First-principles data

crystal  symmetry  system  functional  remark  result  measured
PtPdGe2  Pmc2_1, #26  +3% [001] uniaxial strain, lateral dimensions fixed  DFT (PBEsol)  -  density of electronic states g(E) within roughly 0.2 eV on either side of the Fermi level 0.275 states/eV per atom; strain energy Es 8.865 meV per atom; σ_uniaxial (tensile > 0) 5.999 GPa  -
TbNi9In2  P4/mbm, #127  -  DFT (PBE)  -  lattice parameter along the a axis 8.222 angstrom; unit cell dimension c 4.836 angstrom  a = 8.212, c = 4.821 Å (YNi9In2 type)
WVO4  Cmmm, #65  -  DFT (PBE)  -  total density of states (TDOS) at EF 0.429 states/eV per atom; degree of spin polarisation around EF 66.36 %; maximum atom-resolved spin moment 1.678 μ_B  -
Mg6CdFeO8  P4/mmm, #123  +1% biaxial (001) strain at constant perpendicular cell length  DFT (PBE)  -  maximum atom-resolved spin moment 3.559 μ_B; strain energy Es 1.456 meV per atom; half-trace of the in-plane stress tensor (compression negative) 2.840 GPa  -
PbSi4C7  P-6, #174  -1.5% [1-100] uniaxial strain  PBE+D3(BJ)  doubtful: the gap is so narrow that the bands may be inverted  effective mass of electrons 0.05 m0  -
ordered Hf0.5Ti0.5Si  P2_1/m, #11  ε_biax = +0.8% in the (001) plane  CHGNet 0.3.0 (machine-learned potential)  -  strain energy Es 1.000 meV per atom; half-trace of the in-plane stress tensor (compression negative) 1.089 GPa  -
lanthanum metal  Im-3m, #229  -  DFT (PBEsol)  -  density of electronic states g(E) within roughly 0.2 eV on either side of the Fermi level 2.814 states/eV per atom; average vF 3.068 10⁵ m/s; energy relative to hcp 106.2 meV per atom  -
Fe3Rh  R-3m, #166  -  DFT (PBEsol)  doubtful: it includes the strain energy of another functional's geometry  ΔHf 0.08 eV atom⁻¹  -
BaSrW2O8  I-4, #82  -  DFT-LDA  -  bulk modulus 78 GPa  -
lead metaantimonate  R-3m, #166  -  DFT (r2SCAN)  -  V/N 12.9 A^3/atom  PbSb2O6 (P-31m): volume 14.49 Å³/atom (diffraction)
antiperovskite Mn3ZnC  Pm-3m, #221  AFM, alternating (111) planes  DFT (PBE)  -  density of electronic states g(E) within roughly 0.4 eV on either side of the Fermi level 0.907 states/eV per atom; maximum atom-resolved spin moment 1.850 μ_B; energy referenced to the solution from a ferromagnetic initial guess 40.70 meV per Mn atom  Mn3ZnC (Pm-3m): ordered moment 1.3 μB (powder, for Mn, 295 K, neutron diffraction)
2H-carborundum  P6_3mc, #186  ε_biax = -1.2% in the (10-10) plane  GFN1-xTB (tight binding)  -  lowest ω_opt(Γ) (< 0 if imaginary) 229.4 cm^-1  -
ordered AlAs0.5P0.5  P-4m2, #115  +3% [001] uniaxial strain  GFN1-xTB (tight binding)  -  V/N 21.6 A^3/atom  -
alpha-quartz SiO2  P3221  +0.8% biaxial strain in the (0001) plane  DFT (PBE)  -  total (electronic + ionic) dielectric constant 4.6  unstrained SiO2 (quartz, P3121): static permittivity 4.6 (298 K, at 1 MHz)
ScReC2  P6_3/mmc, #194  -  DFT (PBEsol)  -  density of electronic states g(E) within roughly 0.2 eV on either side of the Fermi level 0.055 states/eV per atom  -
Ag3MnAs2O8  C2/c  -  PBE+U  -  theoretical E_CBM − E_VBM over the mesh k-points only (may exceed the true Eg, taken as 0 if below 0.1 eV) 0.77 eV  -
TaCoAl4  R-3m, #166  -  PET-OMat-S (machine-learned potential)  without LO-TO splitting  ω_max(Γ) 369 cm^-1  -
RbCuMnN2  P-4m2, #115  -  WC  -  total magnetic moment per atom 0.60 μ_B/atom  -
In2GaAlP4  P-4m2, #115  +1% biaxial (001) strain at constant perpendicular cell length  GLLB-SC  -  effective mass of electrons 0.14 m0  -
PtPd4CoSi3  Pm  +6.75% shear strain between [001] and [010]  WC  -  density of electronic states g(E) within roughly 0.2 eV on either side of the Fermi level 0.467 states/eV per atom; degree of spin polarisation around EF -41.56 %; maximum atom-resolved spin moment 0.867 μ_B  -
TiRuO4  P21/c  -  BLYP  -  density of electronic states g(E) within roughly 0.4 eV on either side of the Fermi level 0.651 states/eV per atom; degree of spin polarisation around EF -8.61 %; maximum atom-resolved spin moment 0.200 μ_B  -
AuInAs2  P4/mmm, #123  -  DFT (PBE)  -  ΔHf 0.26 eV atom⁻¹  -
Sn2Si4CGe5  P1, #1  -  PET-OMAD-S (machine-learned potential)  -  ΔHf 0.16 eV atom⁻¹  -
ZrSSe  -  isolated sheet  DFT (PBEsol)  doubtful  EA 5.18 eV  -